First-principles data

1. monoclinic tin dioxide [C2/m, #12]: TPSSh mean atomic volume 14 Å3/atom [experimental value: SnO2 (P42/mnm): volume 11.97 Å³/atom (diffraction)]
2. rhombohedral Ba2RhPd [R3m, #160]: PET-OMAD-S (machine-learned potential) mean atomic volume 37 Å3/atom
3. hexagonal MgAg5 [P-62m, #189]: HSEsol mean atomic volume 17 Å3/atom
4. hexagonal barium bromide, uniaxially strained by +1.5% along [1-100]: r2SCAN mean atomic volume 34 Å3/atom [experimental value: unstrained BaBr2 (Pnma): volume 33.90 Å³/atom (diffraction)]
5. trigonal In2SbAs [P3m1, #156]: SCAN mean atomic volume 31 Å3/atom
6. CdZn4Se4Te [Imm2], at 1 GPa: r²SCAN+rVV10 mean atomic volume 24 Å3/atom
7. Zn4InGaO7 [P63/mmc], +3% uniaxial strain along [1-100]: r2SCAN mean atomic volume 12 Å3/atom
8. monoclinic BaSrPb4Te6 [C2/m, #12], uniaxially strained by -1.2% along [010]: rev-vdW-DF2 mean atomic volume 37 Å3/atom
9. rhombohedral MoV2S6 [R-3, #148]: rVV10 mean atomic volume 18 Å3/atom
10. rhombohedral In3Al2PAs4 [R3m, #160]: GFN1-xTB (tight binding) mean atomic volume 25 Å3/atom
11. GaAl4P5 [I-4], +1.6% biaxial strain in the (001) plane: r2SCAN mean atomic volume 21 Å3/atom
12. Ti2SSe3 [P-3m1]: r²SCAN+rVV10 mean atomic volume 21 Å3/atom
13. monoclinic InGa2AlN2P2 [Pm, #6]: PET-MAD-S 1.6 (machine-learned potential) mean atomic volume 16 Å3/atom
14. rhombohedral Ga4Al3N7 [R3m, #160]: HSE06 mean atomic volume 9 Å3/atom
15. delafossite palladium cobaltate: HISS+SOC mean atomic volume 10 Å3/atom
16. trigonal BaMgO2 [P3_121, #152]: PBEsol+D3 mean atomic volume 17 Å3/atom